Computed values

Q: What does DFT-LDA give for indium gallium zinc oxide [R3m, no. 160] (remark: without LO-TO splitting)?
A: The ω_max(Γ) is 654 cm⁻¹.

Task: estimate the DFT (PBE) result for AsTaF8 [Cmmm, no. 65] (at the lattice parameters of SbTaF8).
Answer: electron band mass 2.19 mₑ

Q: What does HSE06 hybrid DFT give for hexagonal perovskite rubidium nickel trichloride (-1% biaxial strain parallel to (0001))?
A: The calculated band gap is 3.94 eV.

Q: What does DFT-LDA give for h-boron nitride (-3% biaxial strain parallel to (0001))?
A: The calculated direct gap Eg,dir is 3.641 eV.
Measurements on BN (hexagonal (h-BN), P63/mmc) find a smallest direct gap of 6.45 eV (film, doped, 300 K, photocurrent excitation spectroscopy).

Task: estimate the rev-vdW-DF2 result for ScB7N8 [Amm2, no. 38].
Answer: volume per atom 9.6 A^3/atom

Q: What does PBE+D3(BJ) give for ordered InP0.5As0.5 [P-4m2, no. 115] (+0.5% biaxial strain parallel to (001))?
A: The volume per atom is 27.1 A^3/atom.

Task: estimate the MACE-MPA-0 (machine-learned potential) result for TaW2Mo [P2/m] (+0.75% biaxial strain in the (001) plane).
Answer: total energy per atom referenced to zero strain 2.630 meV atom⁻¹ and average in-plane stress (tensile positive) 3.367 GPa

Q: What does DFT (PBE) give for chalcopyrite CGSe (at 1 gigapascals)?
A: The volume change is -1.629 %.

Task: estimate the DFT (PBEsol) result for intermetallic Ni2AuSn [Fm-3m, no. 225].
Answer: elastic stiffness coefficient c44 75.30 GPa and Poisson's ratio from the Hill-averaged bulk and shear moduli 0.417

Task: estimate the DFT (PBE) result for cubic barium metatitanate (+2.4% biaxial strain parallel to (111)).
Answer: volume per atom 13.6 A^3/atom
Measurements on unstrained BaTiO3 (Pm-3m) find a volume of 12.89 Å³/atom (diffraction).

Q: What does PET-MAD-S 1.6 (machine-learned potential) give for the thorium silicide Th2Si [I4/mcm, no. 140] (remark: without LO-TO splitting)?
A: The ω_max(Γ) is 261 cm⁻¹.

Q: What does DFT (PBEsol) give for ordered Sn0.25Ge0.75O2 [Immm, no. 71] (uniaxial [010] strain of +1.6%)?
A: The volume per atom is 10.3 A^3/atom.

Q: What does PBE+D3(BJ) give for zinc-blende beryllium selenide [F-43m, no. 216] (uniaxial [111] strain of -3.6%) (remark: without LO-TO splitting)?
A: The ω_max(Γ) is 552 cm⁻¹.
Experiment gives BeSe (F-43m) a highest zone-centre phonon of 501 cm⁻¹ (film, Raman scattering).

Q: What does DFT (PBEsol) give for the iron nitride Fe2N3 [P-3m1, no. 164] (remark: without LO-TO splitting)?
A: The ω_max(Γ) is 1392 cm⁻¹.

Task: estimate the DFT (PBE) result for columbium carbide [F-43m, no. 216].
Answer: volume per atom 14.3 A^3/atom
As measured, NbC (Fm-3m) has a volume of 11.16 Å³/atom (diffraction).

Task: estimate the DFT (PBE) result for ordered PbS0.25Se0.25Te0.5 [Pmm2, no. 25] (+0.8% biaxial strain parallel to (001)).
Answer: directionally averaged hole effective mass (harmonic mean) 0.130 mₑ, total energy per atom referenced to zero strain 1.033 meV atom⁻¹ and average in-plane stress (tensile positive) 0.638 GPa